Hf$_{2}$ZrSeTe$_{5}$ in P3m1, pressurized to 8 GPa
functional: r²SCAN+D3(BJ)
lowest optical-branch frequency at the BZ center (negative for an imaginary mode): 32.95 cm^-1

K2CdBr2Cl2 in C2/m, -2.25% biaxial strain in the (001) plane
functional: PBEsol
lowest optical-branch frequency at the BZ center (negative for an imaginary mode): 53.81 cm^-1

Hf3Si in Pm-3m
functional: HSEsol
remark: doubtful
electronic DOS in a window of about ±0.2 eV centered on the Fermi energy: 0.532 states/eV per atom

ordered Ga$_{0.25}$Al$_{0.75}$As$_{0.5}$P$_{0.25}$Sb$_{0.25}$ in Pm, +0.5% (001) biaxial strain
functional: r2SCAN
lowest optical-branch frequency at the BZ center (negative for an imaginary mode): 59.86 cm^-1

calcium rhodium nitride CaRhN in P4/mmm
functional: r2SCAN
electronic DOS in a window of about ±0.2 eV centered on the Fermi energy: 0.406 states/eV per atom
avg. Fermi velocity v$_{F}$: 6.975 10⁵ m/s
ħω_p (directional average): 5.915 eV
free-carrier plasma energy in the ab plane: 2.549 eV
intraband plasma frequency ω$_{p}$ (E ∥ c): 9.589 eV
ρ × λ (directional average): 10.93 10⁻¹⁶ Ω m²

AlB$_{3}$N$_{4}$ in P$\bar{4}$3m, [111] axis strained uniaxially by +3%
functional: TASK
calculated E$_{g}$^dir: 4.609 eV

wurtzite zinc monoxide, +1.2% (10$\bar{1}$0) biaxial strain
functional: r2SCAN
remark: without LO-TO splitting
highest-frequency Γ mode without LO–TO splitting: 538 cm^-1
lab value: unstrained ZnO (P63mc): highest zone-centre phonon 551.7 cm⁻¹ (single crystal, 10 K, inelastic neutron scattering)

La$_{3}$As$_{2}$Bi in P$\bar{3}$m1
functional: PBEsol+SOC
electronic DOS in a window of about ±0.2 eV centered on the Fermi energy: 0.218 states/eV per atom

lead mercury zinc selenide PbHg$_{2}$ZnSe$_{4}$ in Pm
functional: r2SCAN
lowest optical-branch frequency at the BZ center (negative for an imaginary mode): 11.85 cm^-1

Sr2MgN6C6O6 in R-3
functional: LAK
calculated E$_{g}$^dir: 4.948 eV

intermetallic Nb$_{2}$Pd$_{3}$ in Immm, [010] axis strained uniaxially by -1.5%
functional: MACE-MPA-0 (machine-learned potential)
lowest optical-branch frequency at the BZ center (negative for an imaginary mode): 74.80 cm^-1

SnVAsO$_{6}$ in P312
functional: r2SCAN
remark: not the ground state
calculated density: 6.042 g/cm3
⟨d$_{NN}$⟩: 1.889 angstrom
a-axis length: 4.955 angstrom
c: 4.402 angstrom
mean bond length between the Sn site and its 6 nearest neighbours: 2.097 angstrom

intermetallic Cr$_{3}$MnGa$_{2}$ in P4mm
functional: HSE03
V/N: 12 Å^3/atom

Tl3BiTe4 in I4/mmm
functional: PET-MAD-S 1.6 (machine-learned potential)
lowest optical-branch frequency at the BZ center (negative for an imaginary mode): -39.87 cm^-1

Hf2TiZrN4 in P2/m, on the lattice of Hf2TiNbN4
functional: r2SCAN
⟨d$_{NN}$⟩: 2.206 angstrom
mean bond length between the Zr site and its 6 nearest neighbours: 2.242 angstrom

intermetallic WNbMo$_{6}$ in Amm2
functional: r2SCAN
ρ(300 K): 5 μΩ·cm

weberite-type Y$_{3}$TaO$_{7}$ in C222$_{1}$
functional: r2SCAN
lowest optical-branch frequency at the BZ center (negative for an imaginary mode): 86.23 cm^-1
orientationally averaged electronic relative permittivity ε$_{r}$,∞: 4.189
zero-frequency electronic refractive index (directional average): 2.047

niobium vanadium oxide Nb$_{3}$VO$_{10}$ in P1
functional: HSE03
calculated energy gap: 3.7 eV

barium lithium gold arsenide Ba$_{2}$LiAuAs$_{2}$ in P$\bar{6}$m2, -2% (10$\bar{1}$0) biaxial strain
functional: r2SCAN
electronic DOS in a window of about ±0.2 eV centered on the Fermi energy: 0.018 states/eV per atom
strain energy per atom: 6.821 meV atom⁻¹
average in-plane stress (tensile positive): -2.073 GPa

ordered AlP$_{0.25}$As$_{0.25}$Sb$_{0.5}$ in P$\bar{4}$m2
functional: HSE06
calculated E$_{g}$^dir: 1.294 eV
reciprocal of the direction-averaged inverse hole effective mass: 0.238 m_e

intermetallic Mo$_{3}$Ni in Cmmm
functional: PBEsol
calculated energy gap: 0.0 eV

tantalum niobium nitride TaNbN in P4/nmm
functional: PBEsol+DMFT
max. long-lived d moment (PM state): 0.090 Bohr magnetons
instantaneous d-shell moment (maximum over sites): 1.699 Bohr magnetons
quasiparticle mass enhancement factor m*/m$_{b}$: 1.060

Ca2SnTe3 in Immm
functional: WC
calculated energy gap: 1.1 eV

silver thioaluminate (AgAlS$_{2}$) in P6$_{3}$/mmc
functional: r²SCAN+D4
static k value: 9

intermetallic NbVMo$_{2}$ in F$\bar{4}$3m
functional: mBEEF
V/N: 15 Å^3/atom

RhAsS in Pca21
functional: PBEsol
V/N: 16 Å^3/atom

zirconium selenide Zr$_{2}$Se in P6$_{3}$/mmc, +0.5% (11$\bar{2}$0) biaxial strain
functional: HSE06
electronic DOS in a window of about ±0.2 eV centered on the Fermi energy: 0.418 states/eV per atom
strain energy per atom: 0.611 meV atom⁻¹
average in-plane stress (tensile positive): 1.022 GPa

In6N5P in P31m
functional: PET-MAD-S 1.6+D3(BJ) (machine-learned potential)
V/N: 17 Å^3/atom

iron dicarbide (FeC$_{2}$) in Cmmm, lattice parameters set to FeB$_{2}$ values
functional: PET-OMat-S (machine-learned potential)
maximum zone-centre vibrational frequency of the computational cell: 1407 cm^-1

InAl$_{4}$N$_{2}$P$_{3}$ in R3m
functional: HSE06
V/N: 17 Å^3/atom

beta-gallium mononitride, -1.2% (110) biaxial strain
functional: PBEsol+D3(BJ)
strain energy per atom: 4.216 meV atom⁻¹
average in-plane stress (tensile positive): -5.081 GPa

PdCuGa2 in Fm-3m
functional: PBEsol
electronic DOS in a window of about ±0.2 eV centered on the Fermi energy: 0.224 states/eV per atom
avg. Fermi velocity v$_{F}$: 11.29 10⁵ m/s
second-order elastic constant C$_{11}$: 138.6 GPa
second-order elastic constant C$_{12}$: 138.8 GPa
second-order elastic constant C$_{44}$: 42.31 GPa